Calculated properties

Task: estimate the SCAN result for AgRu₃S₃ (P6₃/m).
Answer: density of electronic states g(E) within roughly 0.4 eV on either side of the Fermi level 0.751 states/eV per atom

Q: What does r2SCAN+rVV10 give for CPbSiSn (Pmm2) (+2% [010] uniaxial strain)?
A: The density of electronic states g(E) within roughly 0.2 eV on either side of the Fermi level is 0.259 states/eV per atom and the average band velocity magnitude at EF is 9.204 10⁵ m/s.

Q: What does PBEsol give for ordered Sr₀.₅Ca₀.₅Sb₂O₆ (P3̄1m)?
A: The ΔHf is -2.01 eV per atom.

Q: What does PET-OMAD-S (machine-learned potential) give for AgMgNa₄ (I422) (remark: without LO-TO splitting)?
A: The maximum zone-center phonon frequency (no LO-TO splitting) is 224 cm-1.

Task: estimate the LDA result for Co₃Fe₄Rh (P4/mmm) (-3.6% equibiaxial strain in (001)).
Answer: density of electronic states g(E) within roughly 0.2 eV on either side of the Fermi level 1.148 states/eV per atom, spin polarization near EF -54.44 % and largest atomic spin magnetic moment 2.632 Bohr magnetons

Q: What does LDA give for TiNbCo4 (F-43m) (+3.6% biaxial strain in the (111) plane, other dimensions held)?
A: The magnetic moment is 0.08 Bohr magnetons per atom.

Q: What does HSE06@PBE give for Ca₂IP (R3̄m) (+1.2% [112̄0] uniaxial strain)?
A: The computed Eg is 2.60 eV.

Measurements on SrTiO3 (Pm-3m) find a volume of 11.85 Å³/atom (diffraction).
Task: estimate the PBEsol result for cubic SrTiO3 (Pm-3m).
Answer: atomic volume 11.8 Å^3/atom

Q: What does PBEsol give for MnSiN2 (Pna21)?
A: The hole effective mass (harmonic mean over directions) is 1.203 m₀ and the largest atomic spin magnetic moment is 3.907 Bohr magnetons.

Q: What does PET-OMat-S (machine-learned potential) give for Ru2PtNi (P4/mmm) (+2.4% uniaxial strain along [100])?
A: The atomic volume is 13.7 Å^3/atom.

Task: estimate the HSE06 result for C₂InV (P6₃mc).
Answer: computed Eg 1.21 eV

Q: What does PET-MAD-S 1.6 (machine-learned potential) give for ordered InP₀.₅As₀.₅ (R3m)?
A: The atomic volume is 27.0 Å^3/atom.

Q: What does PW91 give for α-cristobalite SiO2 (P41212) (+1% biaxial strain in the (100) plane)?
A: The E_strained − E_unstrained is 0.527 meV atom⁻¹ and the half-trace of the in-plane stress tensor (compression negative) is 0.543 GPa.

Task: estimate the PBE+D3(BJ) result for ordered Zr₀.₅Ti₀.₅SeS (P3m1) (-0.5% equibiaxial strain in (0001)).
Answer: strain perpendicular to the (0001) plane 0.229 %

Q: What does PET-MAD-S 1.6 (machine-learned potential) give for ordered SnS₀.₈Se₀.₂ (Immm) (-2% equibiaxial strain in (001))?
A: The E_strained − E_unstrained is 6.401 meV atom⁻¹ and the half-trace of the in-plane stress tensor (compression negative) is -2.039 GPa.

Q: What does PBE give for AsCdMg₂P (P3m1) (+2.4% equibiaxial strain in (0001))?
A: The computed minimum vertical band gap is 0.399 eV.

Task: estimate the RPBE result for CdN₂Ti (R3̄m).
Answer: hole effective mass (harmonic mean over directions) 0.327 m₀

Q: What does revTPSS give for C₇Mo₆W (P6̄m2) (P = 6 GPa)?
A: The atomic volume is 10.2 Å^3/atom.

Q: What does LDA give for S₂Se₂TaW (P6̄m2) (P = 2 GPa)?
A: The computed Eg is 0.00 eV.

Task: estimate the GFN1-xTB (tight binding) result for anatase (titanium dioxide) (-1% equibiaxial strain in (001)).
Answer: E_strained − E_unstrained 1.380 meV atom⁻¹ and half-trace of the in-plane stress tensor (compression negative) -2.167 GPa

Q: What does PET-MAD-S 1.6 (machine-learned potential) give for rock-salt vanadium carbide (-0.8% equibiaxial strain in (001))?
A: The E_strained − E_unstrained is 2.366 meV atom⁻¹ and the half-trace of the in-plane stress tensor (compression negative) is -5.379 GPa.

Task: estimate the PBE result for Ga₁₂NiTb₂ (P4/nbm).
Answer: atomic volume 18.6 Å^3/atom

Task: estimate the HSE06+D3(BJ) result for ordered Hg₀.₆₂₅Zn₀.₃₇₅S₀.₅Se₀.₅ (Cm).
Answer: computed Eg 0.65 eV

Q: What does PBE give for a 2D sheet of indium(III) telluride (In₂Te₃) (in-plane strain: +2.25%, biaxial)?
A: The computed Eg is 0.00 eV.

Task: estimate the r²SCAN result for CoIr₃ (Pmmm).
Answer: density of electronic states g(E) within roughly 0.2 eV on either side of the Fermi level 0.914 states/eV per atom, spin polarization near EF -9.61 % and largest atomic spin magnetic moment 1.789 Bohr magnetons

Task: estimate the LDA result for CuInO (C2/c) (P = 10 GPa).
Answer: computed Eg 0.00 eV

Q: What does PBEsol+D3(BJ)-ATM give for ordered Sr₀.₅Ca₀.₅RuO₃ (P4/mmm) (P = 8 GPa) (remark: doubtful)?
A: The density of electronic states g(E) within roughly 0.2 eV on either side of the Fermi level is 0.498 states/eV per atom and the largest atomic spin magnetic moment is 0.841 Bohr magnetons.

Task: estimate the GFN1-xTB (tight binding) result for W3VS8 (Pmm2) (+1.6% uniaxial strain along [100], other dimensions held).
Answer: density of electronic states g(E) within roughly 0.4 eV on either side of the Fermi level 0.402 states/eV per atom, E_strained − E_unstrained 2.335 meV atom⁻¹ and uniaxial stress σ (positive in tension) 2.615 GPa

Q: What does PBE give for MgCdZn2O4 (Pm)?
A: The atomic volume is 13.4 Å^3/atom.

Q: What does WC give for O₂RuS₂Sr₂ (Imm2)?
A: The density of electronic states g(E) within roughly 0.2 eV on either side of the Fermi level is 0.449 states/eV per atom.

Task: estimate the LDA result for Ag₂BaS₄Sn (C2/m) (lattice parameters set to Ag₂PbSnS₄ values) (remark: doubtful).
Answer: density of electronic states g(E) within roughly 0.2 eV on either side of the Fermi level 0.336 states/eV per atom

Task: estimate the PBE result for ordered Ge₀.₂₅Si₀.₇₅O₂ (P3m1).
Answer: computed minimum vertical band gap 4.739 eV